Calculated properties

MACE-MPA-0+D3(BJ) (machine-learned potential) predicts that CaAl2TiO6 (R32) has a mean atomic volume of 9.7 Å³ per atom.

PBE+D3(BJ) predicts that CdGeAs4P2 (P-6m2) (at 6 GPa) has a mean atomic volume of 17.5 Å³ per atom.

rSCAN predicts that monoclinic Nb3CN2 (C2/m, no. 12) has a mean atomic volume of 11.1 Å³ per atom.

SCAN gives trigonal WMo2 (P-3m1, no. 164) a mean atomic volume of 15.5 Å³ per atom.

AM05 gives Rh (Fm-3m) a mean atomic volume of 13.5 Å³ per atom. In the lab, it shows a volume of 13.75 Å³/atom (diffraction).

GFN1-xTB (tight binding) predicts that orthorhombic bismuth triselenide (Pnma, no. 62) has a mean atomic volume of 25.2 Å³ per atom. Experimentally, Bi2Se3 (Pnma) has a volume of 28.11 Å³/atom (diffraction).

MEAM (force field) gives Fe2CoNi5 (Pmmm) a mean atomic volume of 11.2 Å³ per atom.

rev-vdW-DF2 gives hexagonal TaWTe4 (P-6m2, no. 187) (ε_biax = -3% in the (0001) plane) a mean atomic volume of 25.0 Å³ per atom.

PBEsol predicts that cubic Rb4GeS4 (P-43m, no. 215) has a mean atomic volume of 31.4 Å³ per atom.

PET-OMat-S (machine-learned potential) gives Pt8GeSi7 (Pm) a mean atomic volume of 15.5 Å³ per atom.

PBEsol predicts that monoclinic Ge2BiSb3Te8 (Cm, no. 8) (at 3 GPa) has a mean atomic volume of 27.9 Å³ per atom.

PBE predicts that rhombohedral BaSc2ZrO6 (R32, no. 155) has a mean atomic volume of 13.6 Å³ per atom.